First-principles data

Q: What does GGA-PBE give for TiPtSi2 (space group Pmc21)?
A: The a is 3.843 Å, the b is 4.680 Å, the c is 6.661 Å, the density is 8.293 g/cm^3, the average nearest-neighbour interatomic distance is 2.433 Å and the minimum distance between any two atoms is 2.424 Å.

Experiment gives Ag2Te (P21/c) a = 8.162, b = 4.467, c = 8.973 Å (monoclinic beta phase, P21/c setting, on the paper's own axes).
Q: What does r²SCAN give for beta-Ag2Te (space group P2_1/c, #14)?
A: The a is 7.992 Å, the b is 4.497 Å and the c is 9.054 Å.

Q: What does r2SCAN+D3(BJ) give for monoclinic Bi3SbS2Te4 (space group Cm, #8)?
A: The a is 20.27 Å, the b is 4.240 Å, the c is 7.343 Å, the density is 7.020 g/cm^3, the average nearest-neighbour interatomic distance is 2.935 Å and the lattice angle β of the conventional cell is 97.43 deg.

Task: estimate the GGA-PBEsol result for aluminum-site germanium in trigonal ordered Ga0.5Al0.5As (space group P3m1, #156) (under -0.8% of biaxial strain in the (0001) plane, 1 in 9).
Answer: a 3.979 Å, c 6.647 Å, average distance from the dopant site to its 4 nearest neighbors 2.493 Å and volumetric strain based on volume per atom 0.309 %

Q: What does GGA-PBEsol give for Rb substituting for Ba in cubic BaZrO3 (space group Pm-3m) (1 in 8)?
A: The a is 4.192 Å, the average distance from the dopant site to its 12 nearest neighbors is 3.033 Å and the volumetric strain based on volume per atom is 0.114 %.

Task: estimate the r²SCAN result for tin-site indium in tetragonal KSn2Cl5 (potassium tin chloride) (space group I4/mcm, #140) (25% In).
Answer: a 8.033 Å, c 13.98 Å, average distance from the dopant site to its 2 nearest neighbors 2.565 Å and volumetric strain based on volume per atom -0.434 %

Measurements on TaAs2 (C2/m) find a = 9.338, b = 3.385, c = 7.757 Å (monoclinic NbAs2-type, single crystal, 300 K, single-crystal X-ray diffraction, on the paper's own axes) and a density of 10.34 g/cm³ (NbAs2 type, X-ray density, X-ray diffraction).
Task: estimate the GGA-PBE result for monoclinic TaAs2 (tantalum arsenide) (space group C2/m, #12).
Answer: a 9.445 Å, b 3.421 Å, c 7.842 Å, density 9.982 g/cm^3, average nearest-neighbour interatomic distance 2.625 Å and lattice angle β of the conventional cell 119.7 deg

Task: estimate the GGA-PBEsol result for thallium-site cadmium in rhombohedral TlPF6 (space group R-3m, #166) (under -1% of biaxial strain in the (0001) plane (on the ordered crystal's own axes), 1 in 4).
Answer: a 5.297 Å, c 14.60 Å, average distance from the dopant site to its 12 nearest neighbors 3.030 Å and volumetric strain based on volume per atom -1.138 %

Task: estimate the LDA result for Pb substituting for Ga in MgScGaO4 (space group R3m) (1 in 4).
Answer: a 3.327 Å, c 25.13 Å, average distance from the dopant site to its 5 nearest neighbors 2.154 Å and volumetric strain based on volume per atom 4.979 %

Task: estimate the LDA result for tellurium-site bismuth in cubic Cs2TeCl6 (space group Fm-3m, #225) (1 in 4).
Answer: a 10.08 Å, average distance from the dopant site to its 6 nearest neighbors 2.616 Å and volumetric strain based on volume per atom -0.209 %

Q: What does GGA-PBE give for a sheet of Zr2TeSSe2?
A: The a is 3.800 Å, the average nearest-neighbour interatomic distance is 2.666 Å, the separation of the outermost nuclei along the surface normal is 3.504 Å, the average distance from S to its 3 nearest neighbors is 2.565 Å and the average distance from Te to its 3 nearest neighbors is 2.937 Å.

Task: estimate the GGA-PBE result for tetragonal TiNbO4 (titanium niobium oxide) (space group P-42_1m, #113).
Answer: a 4.768 Å and c 6.023 Å

Q: What does GGA-PBEsol give for monoclinic intermetallic NiCu (space group C2/m, #12)?
A: The a is 8.197 Å, the b is 2.476 Å, the c is 4.308 Å, the density is 9.427 g/cm^3, the average nearest-neighbour interatomic distance is 2.439 Å and the lattice angle β of the conventional cell is 99.97 deg.

Q: What does PBE+D3(BJ) give for trigonal Mo4S4SeTe3 (space group P3m1, #156)?
A: The a is 3.289 Å and the c is 25.57 Å.

When Ca3PCl3 (Pm-3m) is measured, a = 5.683 Å (diffraction).
Task: estimate the GGA-PBEsol result for cubic Ca3PCl3 (space group Pm-3m, #221).
Answer: a 5.626 Å

Task: estimate the GGA-PBE result for tetragonal ordered AlAs0.5P0.5 (space group P-4m2, #115).
Answer: a 3.975 Å and c 5.623 Å